Computed values

TaHfC2 (space group P4/mmm), under 5 GPa
functional: LAK
calculated E_gap: 0.00 eV

In2AlAs3 (space group I-4m2), (110)-plane biaxial strain: -2.4%
functional: DFT-PBE
calculated E_gap: 0.15 eV

Sb2Se2Te (space group R-3m), +2% biaxial strain in the (0001) plane
functional: GW (G0W0@PBE)
calculated E_gap: 0.27 eV

3C-SiC (space group F-43m), +3% biaxial strain in the (111) plane
functional: RPBE
calculated E_gap: 1.24 eV
measured: unstrained SiC (β (cubic, diamond-type), F-43m): band gap 2.2 eV

GaScO3 (space group R3m)
functional: GW (G0W0@PBE)
calculated E_gap: 3.41 eV

Ta3Nb4VN8 (space group Cm), +2.4% (001) biaxial strain, out-of-plane dimension fixed
functional: DFT (r2SCAN)
calculated E_gap: 0.00 eV

Hf3ZrSe8 (space group C2/m), (100)-plane biaxial strain: -2.4%
functional: MS2
calculated E_gap: 0.00 eV

Ga3AlN4 (space group Pm), +1.5% shear strain between [010] and [001]
functional: DFT (LDA)
calculated E_gap: 2.37 eV
measured: Ga3AlN4 (alloy, P63mc): band gap 3.95 eV (film, 106 nm, 300 K, spectroscopic ellipsometry)

ZrSiC2 (space group P63mc)
functional: GW (G0W0@PBE)
calculated E_gap: 1.13 eV

ZrTiS4 (space group P4/nbm), relaxed from P4/nbm
functional: DFT-PBE
calculated E_gap: 0.29 eV

GaAl2Sb3 (space group P3m1)
functional: r2SCANh
calculated E_gap: 1.19 eV

NaCu3O2 (space group R-3m)
functional: GW (G0W0@LDA)
calculated E_gap: 2.49 eV